Ge$_{2}$Pt$_{2}$Y [P4/nmm] / DFT (PBEsol) / volumetric mass density 11.44 g cm⁻³ / average nearest-neighbor distance ⟨d$_{NN}$⟩ 2.602 angstrom / unit cell dimension a 4.219 angstrom / c-axis length 10.19 angstrom / mean bond length between the Y site and its 16 nearest neighbours 3.261 angstrom
Ag$_{2}$Hg$_{6}$Sr [Immm] / DFT (PBEsol) / volumetric mass density 11.46 g cm⁻³ / average nearest-neighbor distance ⟨d$_{NN}$⟩ 2.900 angstrom / unit cell dimension a 3.930 angstrom / cell length b 8.600 angstrom / c-axis length 12.91 angstrom / mean bond length between the Ag site and its 10 nearest neighbours 3.115 angstrom
YZnSn [P63/mmc] / DFT (PBEsol) / volumetric mass density 6.957 g cm⁻³ / average nearest-neighbor distance ⟨d$_{NN}$⟩ 2.816 angstrom / unit cell dimension a 4.549 angstrom / c-axis length 7.273 angstrom / mean bond length between the Y site and its 14 nearest neighbours 3.257 angstrom
Cs2KAsF6 [Fm-3m] / DFT (PBEsol) / volumetric mass density 4.214 g cm⁻³ / average nearest-neighbor distance ⟨d$_{NN}$⟩ 2.347 angstrom / unit cell dimension a 9.199 angstrom / mean bond length between the K site and its 6 nearest neighbours 2.541 angstrom
Mn$_{3}$Pt [P6$_{3}$/mmc] / DFT (PBEsol) / volumetric mass density 13.01 g cm⁻³ / average nearest-neighbor distance ⟨d$_{NN}$⟩ 2.401 angstrom / unit cell dimension a 5.151 angstrom / c-axis length 4.000 angstrom / mean bond length between the Pt site and its 12 nearest neighbours 2.577 angstrom
Pb$_{7}$Sc$_{3}$ [Cmmm] / DFT (PBEsol) / volumetric mass density 10.23 g cm⁻³ / average nearest-neighbor distance ⟨d$_{NN}$⟩ 3.149 angstrom / unit cell dimension a 4.503 angstrom / cell length b 26.01 angstrom / c-axis length 4.392 angstrom / mean bond length between the Sc site and its 12 nearest neighbours 3.329 angstrom
MgMn$_{2}$Pt$_{9}$ [P4/mmm] / DFT (PBEsol) / volumetric mass density 17.88 g cm⁻³ / average nearest-neighbor distance ⟨d$_{NN}$⟩ 2.727 angstrom / unit cell dimension a 3.882 angstrom / c-axis length 11.65 angstrom / mean bond length between the Mn site and its 12 nearest neighbours 2.736 angstrom
IrTi [Pmma] / DFT (r2SCAN) / volumetric mass density 13.39 g cm⁻³ / average nearest-neighbor distance ⟨d$_{NN}$⟩ 2.636 angstrom / unit cell dimension a 13.42 angstrom / cell length b 2.941 angstrom / c-axis length 4.525 angstrom / mean bond length between the Ti site and its 12 nearest neighbours 2.794 angstrom
Ir$_{3}$Pd$_{3}$ScY$_{5}$ [Imm2] / DFT (r2SCAN) / volumetric mass density 9.591 g cm⁻³ / average nearest-neighbor distance ⟨d$_{NN}$⟩ 2.905 angstrom / unit cell dimension a 4.841 angstrom / cell length b 14.56 angstrom / c-axis length 6.806 angstrom / mean bond length between the Ir site and its 14 nearest neighbours 3.158 angstrom
Ag$_{5}$Ni$_{3}$ [Amm2] / DFT (r2SCAN) / volumetric mass density 10.03 g cm⁻³ / average nearest-neighbor distance ⟨d$_{NN}$⟩ 2.589 angstrom / unit cell dimension a 2.782 angstrom / cell length b 5.756 angstrom / c-axis length 14.79 angstrom / mean distance between the Ni site and its first-shell neighbors 2.633 angstrom
Co$_{5}$Ta [P$\bar{6}$2m] / DFT (r2SCAN) / volumetric mass density 11.29 g cm⁻³ / average nearest-neighbor distance ⟨d$_{NN}$⟩ 2.486 angstrom / unit cell dimension a 4.449 angstrom / c-axis length 4.080 angstrom / mean bond length between the Co site and its 12 nearest neighbours 2.541 angstrom
CoNi4 [I4/mmm] / DFT (PBEsol) / volumetric mass density 9.418 g cm⁻³ / average nearest-neighbor distance ⟨d$_{NN}$⟩ 2.437 angstrom / unit cell dimension a 2.437 angstrom / c-axis length 17.44 angstrom / mean bond length between the Co site and its 12 nearest neighbours 2.442 angstrom
Fe2N [Pbcn] / DFT (PBEsol) / volumetric mass density 7.729 g cm⁻³ / average nearest-neighbor distance ⟨d$_{NN}$⟩ 1.854 angstrom / unit cell dimension a 4.294 angstrom / cell length b 5.383 angstrom / c-axis length 4.673 angstrom / minimum Fe–neighbor distance d$_{min}$ 1.854 angstrom; vs experiment: a = 4.437, b = 5.541, c = 4.843 Å (on the paper's own axes); Fe2N (phase not stated): density = 7.08 g/cm³ (X-ray density)
CoMo$_{2}$Nb$_{3}$ [Cmmm] / DFT (r2SCAN) / volumetric mass density 9.120 g cm⁻³ / average nearest-neighbor distance ⟨d$_{NN}$⟩ 2.735 angstrom / unit cell dimension a 4.516 angstrom / cell length b 13.55 angstrom / c-axis length 6.303 angstrom / mean bond length between the Co site and its 8 nearest neighbours 2.743 angstrom
In6AlN7 [I4/mmm] / DFT (r2SCAN) / volumetric mass density 7.953 g cm⁻³ / average nearest-neighbor distance ⟨d$_{NN}$⟩ 2.218 angstrom / unit cell dimension a 3.256 angstrom / c-axis length 32.06 angstrom / mean bond length between the In site and its 6 nearest neighbours 2.311 angstrom
NbO$_{4}$V [C2/c] / DFT (r2SCAN) / volumetric mass density 5.696 g cm⁻³ / average nearest-neighbor distance ⟨d$_{NN}$⟩ 1.940 angstrom / unit cell dimension a 6.550 angstrom / cell length b 10.23 angstrom / c-axis length 4.862 angstrom / angle between the a and c axes of the conventional cell 131.9 degrees